compound, symmetry, case, functional, remark, cell volume per atom [A^3/atom], lab value
HfAgGe, P-6m2, -, PBEsol+SOC, -, 17.4, -
Ti2ZnN MAX phase, -, +2% equibiaxial strain in (0001), r²SCAN+rVV10, -, 13.3, -
CsLi2Cl3, P-4m2, -, PBEsol, -, 24.6, -
Nb2MoRu, Fm-3m, -, WC, -, 16.0, -
RbPCl3F, P1, -, HSE06, -, 32.0, -
Mg3ZnO4, Pm-3m, -3% uniaxial strain along [111], rigid-ion Morse (force field), -, 9.3, -
TaNb4Mo, Cmmm, [100] axis strained uniaxially by +2%, PBEsol, -, 17.2, -
CdMg3Se4, R-3m, -, HSE06, -, 21.1, -
Rh2PdSi2, P4/mbm, -, TM, -, 13.3, -
Cd4SSe3, R3m, -, PET-OMat-S (machine-learned potential), -, 28.9, -
WMoSiGe3, Cm, [100] axis strained uniaxially by +0.5%, PBEsol, -, 14.5, -
SrPt2Ga3, P6/mmm, -, SevenNet-l3i5 (machine-learned potential), -, 19.7, -
SiO2, C2, -, N12, -, 16.1, SiO2 (P3121): volume 12.56 Å³/atom (diffraction)
elemental nitrogen, P6_3/mmc, under 0.5 GPa pressure, rVV10, doubtful: two programs disagree under rVV10, 18.2, -
Rb2AuCuSe2, C2/m, +2% uniaxial strain along [001], r²SCAN+D3(BJ)-ATM+SOC, -, 33.6, -
Sb2SSe2, C2/m, -, LDA, -, 25.2, -